| Crystal | Symmetry | System | observed | Functional | Remark | Highest optical phonon frequency at Γ [cm-1] |
|---|---|---|---|---|---|---|
| NiAs-type barium oxide | P6$_{3}$/mmc | started as P63/mmc | BaO (Fm-3m): highest zone-centre phonon 146 cm⁻¹ (infrared TO mode) | r2SCAN meta-GGA | without LO-TO splitting | 432 |
| WRh3 | P63/mmc | - | - | BEEF-vdW | without LO-TO splitting | 243 |